Calculated properties

Q: What does r2SCAN+rVV10 give for Cu2Ni3Se8 [R-3m]?
A: The shear modulus G is 11 GPa and the Young's modulus (Y) is 32 GPa.

Q: What does DFT (r2SCAN) give for Sr3CuAu2 [Pnma, #62]?
A: The shear modulus G is 17 GPa and the Young's modulus (Y) is 45 GPa.

Task: estimate the r2SCAN+rVV10 result for Sr8Mn15CdSb16 [Cm, #8].
Answer: shear modulus G 27 GPa and Young's modulus (Y) 68 GPa

Task: estimate the DFT (PBEsol) result for Sc2Tc [I4/mmm].
Answer: shear modulus G 18 GPa and Young's modulus (Y) 50 GPa

Task: estimate the DFT (r2SCAN) result for Ce2Pd9Sb3 [Cmcm].
Answer: shear modulus G 34 GPa and Young's modulus (Y) 93 GPa

Task: estimate the DFT (r2SCAN) result for Y5Sb4S [C2/m, #12].
Answer: shear modulus G 43 GPa and Young's modulus (Y) 106 GPa

Q: What does r2SCAN+rVV10 give for Zr3Tc2Ag [P4/mmm, #123]?
A: The shear modulus G is 55 GPa and the Young's modulus (Y) is 146 GPa.

Q: What does DFT (PBEsol) give for β-CdP2 [P43212]?
A: The shear modulus G is 29 GPa and the Young's modulus (Y) is 76 GPa.

Q: What does DFT (r2SCAN) give for La2Ni2Ag [Cmmm, #65]?
A: The shear modulus G is 18 GPa and the Young's modulus (Y) is 49 GPa.

Task: estimate the DFT (r2SCAN) result for ZrMnIr [Cmcm, #63].
Answer: shear modulus G 84 GPa and Young's modulus (Y) 216 GPa

Q: What does DFT (r2SCAN) give for GdZrP [I4/mmm, #139]?
A: The shear modulus G is 53 GPa and the Young's modulus (Y) is 134 GPa.

Task: estimate the DFT (r2SCAN) result for ordered Hf0.5Zr4.5In [P4/mmm, #123].
Answer: shear modulus G 49 GPa and Young's modulus (Y) 126 GPa

Q: What does r2SCAN+rVV10 give for Y2Zr3Si4 [P21/c, #14]?
A: The shear modulus G is 77 GPa and the Young's modulus (Y) is 190 GPa.

Task: estimate the DFT (r2SCAN) result for Zr3Al3C [Fd-3m, #227].
Answer: shear modulus G 84 GPa and Young's modulus (Y) 209 GPa

Task: estimate the r2SCAN+rVV10 result for cubic perovskite CsCaF3 [Pm-3m, #221].
Answer: shear modulus G 32 GPa and Young's modulus (Y) 82 GPa
Experimentally, it has a shear modulus of 30.6 GPa (Voigt average of measured elastic constants).

Task: estimate the DFT (r2SCAN) result for MgZr3C2 [P63/mmc, #194].
Answer: shear modulus G 44 GPa and Young's modulus (Y) 117 GPa

Q: What does r2SCAN+rVV10 give for NiGe8As7Te20 [Cm, #8]?
A: The shear modulus G is 19 GPa and the Young's modulus (Y) is 49 GPa.

Q: What does DFT (r2SCAN) give for YCu9Si2 [I41/amd]?
A: The shear modulus G is 49 GPa and the Young's modulus (Y) is 133 GPa.

Q: What does DFT (r2SCAN) give for ordered Hf0.25Ti0.75C [C2/m, #12]?
A: The shear modulus G is 188 GPa and the Young's modulus (Y) is 453 GPa.

Q: What does DFT (r2SCAN) give for NiZr12Sn3O32 [I-42m, #121]?
A: The shear modulus G is 34 GPa and the Young's modulus (Y) is 96 GPa.

Q: What does DFT (r2SCAN) give for ZrPt5Si [P4/mmm, #123]?
A: The shear modulus G is 88 GPa and the Young's modulus (Y) is 235 GPa.

Task: estimate the r2SCAN+rVV10 result for Sc5Se3 [Pnma, #62].
Answer: shear modulus G 36 GPa and Young's modulus (Y) 94 GPa

Task: estimate the DFT (r2SCAN) result for In4Se3 [Pnnm, #58].
Answer: shear modulus G 16 GPa and Young's modulus (Y) 41 GPa
In experiments on it, the Young's modulus is 47 GPa (ultrasonic pulse-echo).

Q: What does r2SCAN+U give for Mn2Mo3O8 [P63mc]?
A: The shear modulus G is 64 GPa and the Young's modulus (Y) is 170 GPa.